- BaSrHf2O6 (space group Amm2): GW (G0W0 from PBE) theoretical bandgap energy 5.2 eV
- ordered Ge1.5Sn1.5N4 (space group Imm2): HSE06@PBE theoretical bandgap energy 1.3 eV
- Mn2AlO4 (space group Imma): PBEsol+U theoretical bandgap energy 0.0 eV
- CuScS2 (space group I-42d): DFT (PBE) theoretical bandgap energy 1.2 eV [observed: CuScS2 (P3m1): band gap 1.8 eV (optical absorption)]
- MgPb2S2Se (space group Imm2), (100) biaxial strain, ε = +1.5%: HSE06 hybrid DFT theoretical bandgap energy 1.2 eV
- Rb2PdCl4 (space group P4/mmm), on the lattice of Cs2PdCl4: DFT (PBE) theoretical bandgap energy 1.7 eV
- ordered Ge0.5Si2.5N4 (space group Pm): HSE06@PBE theoretical bandgap energy 5.6 eV
- PtSSe (space group Cm), P3m1-type ordering: GFN1-xTB (tight binding) (remark: doubtful: it relaxed to a cell whose proportions differ from the given one's by over 8%) theoretical bandgap energy 0.0 eV
- rutile NiF2 (space group P42/mnm): DFT (PBE) (remark: doubtful: it relaxed to a cell whose proportions differ from the given one's by over 8%) theoretical bandgap energy 1.3 eV [observed: band gap 9.0 eV]
- Sn3Ge2SiN8 (space group Pm), under uniaxial strain of +1.5% in the [100] direction: HSE06@PBE theoretical bandgap energy 2.0 eV
- Be3Zn3S4Se2 (space group Cm), +1% uniaxial strain along [001]: DFT (PBEsol) theoretical bandgap energy 2.7 eV
- LaYS3 (space group P3m1), under uniaxial strain of +2.4% in the [0001] direction: DFT (PBE) theoretical bandgap energy 2.1 eV [observed: unstrained LaYS3 (P21/m): band gap 2.0 eV (at an unstated temperature)]